DFT results

## MnPtSb in P42/mmc, No. 131
SCAN results
remark: doubtful: it includes the strain energy of another functional's geometry
energy relative to the F-43m order: 171.2 meV/atom

## ordered Sc0.75In0.25N in R-3m, No. 166, -0.8% isotropic strain within the (0001) plane
PET-MAD-S 1.6 (machine-learned potential) results
energy relative to the unstrained cell: 2.188 meV/atom
mean in-plane stress, positive in tension: -3.842 GPa

## ordered Ga0.75Al0.25N in Pm, No. 6, at 10 GPa
PBEsol results
longest distance from Al to its first shell of neighbours: 1.873 Å
change in volume: -4.591 %

## TlScS2 in P63/mmc, No. 194, +2% isotropic strain within the (0001) plane
PET-OMAD-S (machine-learned potential) results
volume: 22.7 Å³ per atom

## open-framework silicon (Si24)
PBE results
longitudinal speed of sound in a polycrystal: 8.157 km/s
transverse speed of sound in a polycrystal: 4.742 km/s
elastic Debye temperature: 559.2 K
measured: Si (Fd-3m): longitudinal speed of sound = 8.929 km/s (298 K, quasi-isotropic), Debye temperature = 630 K (approximate, rounded value); Si (diamond, Fd-3m): transverse speed of sound = 5845 m/s (298 K)

## ordered Zr0.5Ti0.5O2 in Cmmm, No. 65, +1.6% isotropic strain within the (100) plane
LDA results
energy relative to the unstrained cell: 9.603 meV/atom
mean in-plane stress, positive in tension: 8.248 GPa

## CaCd2Sb2 in P-3m1, No. 164
PET-MAD-S 1.6 (machine-learned potential) results
bulk modulus: 42 GPa

## ScAu2FeO4 in C2/m, No. 12
r2SCAN results
formation energy: -1.75 eV per atom

## Cu3Au-type MnZn3, AFM, alternating (111) planes
RPBE results
magnetic moment: 0.00 μB per atom

## Cs6OCl4 in R-3c, No. 167, +2% (0001) biaxial strain, out-of-plane dimension fixed
PBE results
energy relative to the unstrained cell: 1.935 meV/atom
mean in-plane stress, positive in tension: 0.427 GPa

## ordered Al0.5Ga0.5P0.5As0.5 in Pmc21, No. 26, shear strain of +2.4% between the [001] and [010] directions
PBEsol results
hole mass (harmonic mean over directions): 0.262 m_e
energy relative to the unstrained cell: 1.371 meV/atom
shear stress: 0.850 GPa

## IrPt2PdSi4 in Pm, No. 6, +2% isotropic strain within the (001) plane
r2SCAN results
density of states within about 0.2 eV of the Fermi level: 0.228 states/eV per atom
energy relative to the unstrained cell: 11.24 meV/atom
mean in-plane stress, positive in tension: 5.877 GPa

## TiAl in Cmmm
WC results
remark: doubtful
mean Fermi velocity: 3.632 10⁵ m/s

## ordered VW0.5Mo0.5Te4 in P3m1, No. 156, +1% isotropic strain within the (0001) plane
rev-vdW-DF2 results
lattice constant a: 3.594 Å
lattice constant c: 27.39 Å
density: 7.599 g/cm³
mean distance to the nearest neighbour: 2.724 Å
shortest distance from W to its first shell of neighbours: 2.745 Å
longest distance from W to its first shell of neighbours: 2.747 Å

## ordered Mg0.5Zn0.5O in Cm, No. 8, [001] axis strained by +4.5%, remaining dimensions unchanged
PBE results
calculated band gap: 1.71 eV
measured: Mg0.5Zn0.5O (alloy, P63mc): band gap = 4.5 eV (film)

## MoSTe in R3m, No. 160, -2.4% isotropic strain within the (0001) plane
optB88-vdW results
calculated smallest direct gap: 1.225 eV